| compound | space group | theory | remark | enthalpy of formation [eV per atom] | experiment |
|---|---|---|---|---|---|
| Co2Si | Pnma | revPBE | - | -0.41 | formation enthalpy = -115 kJ/mol, or -0.399 eV/atom (298 K) |
| copper(I) tetrathiophosphate | #31 | HSEsol | - | -0.44 | - |
| CsSbS2 | #14 | rVV10 | - | -0.81 | - |
| lanthanum magnesium titanate | #14 | PBE+D3 | - | -3.35 | - |
| Heusler Ni2NbGa | Fm-3m | PET-OMATPES (a learned potential that was trained on r2SCAN), at its own relaxed structure and not DFT's | - | -0.33 | - |
| NH6AsO4 | I-42d | DFT-r2SCAN | - | -0.93 | formation enthalpy = -1052 kJ/mol, or -0.9086 eV/atom (298 K) |
| orthorhombic neodymium ferrite | - | rev-vdW-DF2 | - | -2.54 | formation enthalpy = -1358 kJ/mol, or -2.814 eV/atom (298.15 K, solid-state electrochemical cells and DSC) |
| beta-triniobium octabromide | - | rVV10 | - | -0.93 | - |
| Cs3Cu2I5 | Pnma | rVV10 | - | -1.02 | - |
| stannite-type copper cobalt tin sulphide | - | PBE+D3 | D3 may have made this false | -0.33 | - |
| Ba2InSbSe5 | #36 | r2SCAN+D4 | - | -1.40 | - |
| L12 YPd3 | #221 | PET-MAD (a learned potential that was trained on r2SCAN), at its own relaxed structure and not DFT's | - | -0.92 | formation enthalpy = -316 kJ/mol (direct synthesis calorimetry) |
| Ca4GdO(BO3)3 | Cm | r2SCAN+rVV10 | - | -3.26 | - |
| CePO4 | P21/c | revPBE+D3 | - | -2.87 | formation enthalpy = -1964 kJ/mol, or -3.392 eV/atom (powder, 298 K, oxide melt solution calorimetry) |
| dilithium metasilicate | #36 | DFT-PBEsol | - | -2.59 | formation enthalpy = -1648.1 kJ/mol (298 K) |
| CdI2-type vanadous chloride | #164 | DFT (LDA) | - | -1.31 | formation enthalpy = -452 kJ/mol (298 K) |
| trigonal trimagnesium dibismuthide | - | optB86b-vdW | - | -0.25 | formation enthalpy = -36.5 kcal/mol, or -0.317 eV/atom |
| CrB-type yttrium monosilicide | - | PET-OMat (a learned potential that was trained on PBE), at its own relaxed structure and not DFT's | - | -0.86 | formation enthalpy = -135 kJ/mol (298 K) |
| YNiAl2 | Cmcm | DFT-r2SCAN | - | -0.68 | - |
| zircon-type ytterbium vanadate | - | DFT (LDA) | - | -3.03 | - |
| BaMn2P2 | I4/mmm | vdW-DF3-opt2 | - | -0.83 | - |
| Ba2EuSbO6 | #225 | DFT-r2SCAN | - | -2.74 | - |
| CrB-type scandium monosilicide | - | r2SCAN+D4 | - | -0.89 | - |
| B1 praseodymium monoarsenide | - | revPBE | - | -1.47 | formation enthalpy = -73.4 kcal/mol, or -1.59 eV/atom (NaCl structure) |